Calculated properties

When Xe (xenon) [P6<sub>3</sub>/mmc] (at 6 GPa) is calculated with PET-MAD-S 1.6+D3(BJ) (machine-learned potential), the atomic volume is 38.9 Å3/atom.
We ran rVV10 on C<sub>12</sub>H<sub>8</sub>N<sub>2</sub>Te<sub>4</sub> [P-1] (at 2 GPa) and found that its atomic volume is 12.1 Å3/atom.
We ran HSE06+D3 on C<sub>4</sub>O<sub>2</sub>S<sub>4</sub> [P2<sub>1</sub>/c] and found that its atomic volume is 18.0 Å3/atom. When it is measured, the volume is 17.27 Å³/atom (293 K, diffraction).
When C<sub>8</sub>Hf<sub>2</sub>Ta<sub>3</sub>V<sub>3</sub> [P2/m] is calculated with GGA-PBEsol, the atomic volume is 10.4 Å3/atom.
When tetragonal bismuth titanate (at 2.5 GPa) is calculated with PET-MAD-S 1.6 (machine-learned potential), the atomic volume is 12.3 Å3/atom. Experiment gives Bi4Ti3O12 (Fmmm) at ambient pressure a volume of 12.97 Å³/atom (diffraction).
When SnSi4C [P3m1] is calculated with DFT-LDA, the atomic volume is 17.3 Å3/atom.
When Sr3Au2Sn3Pb [P1] (Cm order with 33% unlike pairs) is calculated with PET-OMAD-S (machine-learned potential), the atomic volume is 28.2 Å3/atom.
We ran GGA-PBEsol on LaYAg3Zn [Cm] (-2% biaxial strain in the (100) plane) and found that its atomic volume is 21.2 Å3/atom.